Compound; Space group; System; Functional; Remark; Result; measured
cubic BaSrTa2O6; Fm-3m; -; rSCAN; -; mean atomic volume 13.4 Å³ per atom; -
ZrSnSe3Te; -; sheet; DFT (r2SCAN); doubtful; E_vac − EF 5.57 eV; -
trigonal InBAs2; P3m1; lattice parameters set to InBP2 values; SCAN; -; calculated band-gap energy 0.00 eV; -
TaNbN2; Imm2; -; DFT-PBE; -; N(E) within ~0.4 eV of EF 0.090 states/eV per atom; -
cubic MgCdGa4O8; F-43m; -; PBEsol+D3; doubtful; mh* (harmonic average over directions) 0.985 m₀; -
monoclinic PdNiGe2; P21/m; biaxially strained by +3% in the (010) plane, cell otherwise fixed; DFT-PBEsol; -; "average nearest-neighbour interatomic distance 2.423 Å; shortest bond length from Ge to its first coordination sphere 2.361 Å; maximum first-shell bond length around germanium 2.852 Å"; -
orthorhombic Ti2W5; Fmmm; -1% uniaxial strain parallel to [100]; BLYP; -; mean atomic volume 16.7 Å³ per atom; -
trigonal CoRuCu; P3m1; -; DFT-PBEsol; -; "N(E) within ~0.2 eV of EF 1.279 states/eV per atom; spin polarization around the Fermi energy -23.26 %; max. atomic spin moment ms 1.270 Bohr magnetons"; -
trigonal NiMo2; P-3m1; -; EAM (force field); doubtful: the cell is unstable against strain in DFT; "polycrystalline shear modulus in the Voigt-Reuss-Hill approximation 33.17 GPa; VRH Young's modulus 89.46 GPa; stiffness matrix element C11 156.1 GPa; stiffness matrix element C12 69.96 GPa; stiffness matrix element C13 60.63 GPa; stiffness matrix element C33 193.4 GPa"; -
monoclinic Cr2AlAs; P21; biaxially strained by +3% in the (100) plane, cell otherwise fixed; rSCAN; -; total magnetic moment per atom 0.97 μB per atom; -
HfSTe; -; sheet; DFT-PBE; -; "average nearest-neighbour interatomic distance 2.679 Å; thickness excluding van der Waals radii 3.388 Å; a-axis length 3.711 Å; mean distance d_avg of the 3 nearest atoms from the Hf site 2.554 Å"; -
tetragonal MgAl2S2Se2; I41md; (001)-plane biaxial strain: +3.6%; DFT-PBEsol; -; (001) out-of-plane strain -5.002 %; -
zincblende HfN; -; -; DFT-PBEsol; -; mean atomic volume 14.4 Å³ per atom; HfN (Fm-3m): volume 11.53 Å³/atom (diffraction)
monoclinic Sn2Ge2Se3Te; Pm; (001)-plane biaxial strain: +1.5%; rev-vdW-DF2; -; "maximum first-shell bond length around germanium 2.830 Å; (001) out-of-plane strain -0.686 %"; -
hexagonal MoVS2Se2; P-6m2; (0001)-plane biaxial strain: +1.5%; PBE+rVV10L; -; total magnetic moment per atom 0.12 μB per atom; -
orthorhombic FeCo3PtNi3; Pmm2; +1.2% uniaxial strain parallel to [010]; DFT-PBEsol; -; mean atomic volume 11.3 Å³ per atom; -
rhombohedral BiInSe2Te; R3m; -; LDA (VWN); doubtful: the gap is so narrow that the bands may be inverted; mh* (harmonic average over directions) 0.278 m₀; -
hexagonal NaLiBa2P2; P-62m; -; PET-OMat-S (machine-learned potential); without LO-TO splitting; top zone-centre optical mode 316 cm-1; -
InAlSb2; P3m1; -; SevenNet-0 (machine-learned potential); without LO-TO splitting; top zone-centre optical mode 274 cm-1; -
cubic Ti3AlC; Pm-3m; -; DFT (r2SCAN); doubtful: it includes the strain energy of another functional's geometry; enthalpy of formation -0.69 eV per atom; -
hexagonal Hf2V; P-6m2; -; revPBE; -; "N(E) within ~0.2 eV of EF 1.002 states/eV per atom; mean carrier speed at the Fermi energy 2.754 10⁵ m/s"; -
orthorhombic BaCl2; Pnma; (100)-plane biaxial strain: -1.5%; rSCAN; doubtful; mh* (harmonic average over directions) 1.310 m₀; -
Pt; Fm-3m; -; DFT-PBEsol; -; "N(E) within ~0.2 eV of EF 1.786 states/eV per atom; mean carrier speed at the Fermi energy 4.309 10⁵ m/s; polycrystalline shear modulus in the Voigt-Reuss-Hill approximation 68.42 GPa; VRH Young's modulus 190.3 GPa; stiffness matrix element C11 361.6 GPa; stiffness matrix element C12 255.4 GPa"; shear modulus 60.9 GPa (fcc, 298 K, annealed), Young's modulus 170 GPa (fcc), C11 346.7 GPa (cubic, single crystal), C12 251 GPa (fcc)
B2 IrAl; -; -; DFT-PBE; -; mean atomic volume 13.7 Å³ per atom; -
Zr2I3Br3; Pm; -; PET-OMat-S+D3(BJ) (machine-learned potential); -; mean atomic volume 33.6 Å³ per atom; -
TbFe6Al6; Immm; -; DFT-PBE; -; enthalpy of formation -0.38 eV per atom; -
tetragonal PtMn; P4/mmm; -; DFT-PBE; not the ground state; mean atomic volume 15.1 Å³ per atom; volume 14.66 Å³/atom (diffraction)
orthorhombic MgSiP2; Pna21; lattice parameters set to MgSiAs2 values; DFT-PBE; -; calculated band-gap energy 1.79 eV; unstrained MgSiP2 (chalcopyrite, I-42d): band gap 2.34 eV (UV-vis-NIR transmittance)
orthorhombic Fe3Al2O6; Pnnm; -; DFT (r2SCAN); -; max. atomic spin moment ms 3.630 Bohr magnetons; -
rhombohedral YLuSbBi; R3m; -; MACE-MPA-0 (machine-learned potential); -; mean atomic volume 30.0 Å³ per atom; -
wurtzite CuCl; -; biaxially strained by +1% in the (0001) plane, cell otherwise fixed; DFT-PBE; -; "average nearest-neighbour interatomic distance 2.361 Å; shortest bond length from Cu to its first coordination sphere 2.361 Å; maximum first-shell bond length around copper 2.376 Å"; -
TmEuHg2Sn; P42/mnm; -; PBE+U; -; enthalpy of formation -0.43 eV per atom; -